DFT results

r2SCAN+U gives Cu2ZnPdO4 (Cmmm) a magnetization M of 0.00 μB per atom.

r2SCAN+rVV10 predicts that Al5C3N (P6_3/mmc) has a magnetization M of 0.00 μB per atom.

r2SCAN+U predicts that ZnNiAl4O8 (F-43m) has a compression modulus of 212 GPa.

phonons at Γ and the response to a field (r2SCAN+rVV10) gives PbSnGe2Te4 (R3m) (temperature: 600, bands: hse06, carriers: holes, doping: 19) an ε_s (AMSET input) of 195.9 and an effective polar phonon frequency in energy units of 17 meV.

hybrid DFT (HSE06) predicts that MgWC2 (P6_3/mmc) (spin polarization neglected) has an E_form of 0.34 eV atom⁻¹.

DFT (r2SCAN) predicts that Cs2PdC2 (P-3m1) has a volume per atom of 29.5 Å3/atom. As measured, it has a volume of 29.02 Å³/atom (diffraction).

r2SCAN+rVV10 predicts that NaCaTmS3 (Imm2) has a G of 43 GPa and a tensile modulus of 105 GPa.

hybrid DFT (HSE06) predicts that GaAlSb2 (I-42d) has a computed VBM–CBM gap of 1.42 eV.

r2SCAN+U, quasi-harmonic to first order gives Zn5Be4Fe3Si6O24 (P1) a r2SCAN+U mean linear CTE at 300 K of 2.2 ×10⁻⁶ K⁻¹, a mean α_L (r²SCAN+U, 300–1000 K) of 4.0 ×10⁻⁶ K⁻¹, a r2SCAN+U Grüneisen parameter γ at 300 K of 0.37 and a product of volumetric thermal expansion coefficient and isothermal bulk modulus at 300 K (r2SCAN+U) of 0.91 MPa/K.

DFT (r2SCAN) gives the (10-11) face of Ba3Ir2O9 (R3m) (remark: may be polar) a surface energy γ of 0.68 J/m^2.

r2SCAN+rVV10 predicts that Li3Ti4PdPt3In3Sn (R3m) has a magnetization M of 0.00 μB per atom.

DFT (r2SCAN) predicts that Pd2Cu5Be5 (P4/nmm) has a bandwidth of hyperbolic dispersion of 0.00 eV, a chroma of 16, a CIE 1976 lightness (L*) of 93, an a* (CIE 1976 L*a*b*) of 0.00, a b* of 16 and a minimum ħω_p over polarizations of 7.44 eV.

r2SCAN, from the Fermi surface predicts that Sc3HfN4 (I4/mmm) has a mean plasma frequency of 5.08 eV.

isotropic Eliashberg theory in r2SCAN gives Ti4ZnB4 (Immm) a r2SCAN superconducting transition temperature from isotropic Eliashberg theory of 0.0 K.

DFT (r2SCAN) predicts that the (2 1 0) face of BaNi2P8 (Fm-3m) (spin polarization neglected) (remark: perhaps lowered by a distortion) has a surface energy γ of 0.25 J/m^2.

DFT (r2SCAN) predicts that Sc2CN (R-3m) has an E_form of -1.19 eV atom⁻¹.

r2SCAN+D4 predicts that GeF2 (P2_12_12_1) has an E_form of -2.20 eV atom⁻¹. In the lab, it shows a formation enthalpy of -157.35 kcal/mol (298 K).

r2SCAN+U predicts that BiMn2O5 (Pbam) (temperature: 300) has a four-phonon contribution to the total scattering rate of heat-carrying phonons at 300 K (BTE, r2SCAN+U) of 5.3 % and a MFP above which phonons contribute half of κ_L at 300 K from the Boltzmann transport equation with r²SCAN+U of 50.8 nm.

r2SCAN+U predicts that Ag4Ni3O8 (C2/m) has a volume per atom of 11.6 Å3/atom.

DFT (r2SCAN) gives antifluorite Mg2Sn (Fm-3m) a computed VBM–CBM gap of 0.20 eV. In the lab, it shows a band gap of 0.33 eV (antifluorite, 0 K).

r2SCAN+rVV10 gives KAl2GeAs (P-3m1) a magnetization M of 0.00 μB per atom.

DFT (r2SCAN) gives Sr2Bi2O7 (Imma) a theoretical density of 7.03 g/cm^3, an E_hull (compound itself excluded from the hull) of -58 meV atom⁻¹ and a cohesive energy of 4.42 eV atom⁻¹.

DFT (r2SCAN) gives MgZr2H6 (P-3m1) a theoretical density of 4.37 g/cm^3, an E_hull (compound itself excluded from the hull) of 21 meV atom⁻¹, a cohesive energy of 3.52 eV atom⁻¹ and an electronic DOS g(E_F) of 0.14 per eV per atom.

DFT (r2SCAN) predicts that V3ZnC2 (P6_3/mmc) has a theoretical density of 6.15 g/cm^3, an E_hull (compound itself excluded from the hull) of 21 meV atom⁻¹, a cohesive energy of 5.62 eV atom⁻¹ and an electronic DOS g(E_F) of 0.48 per eV per atom.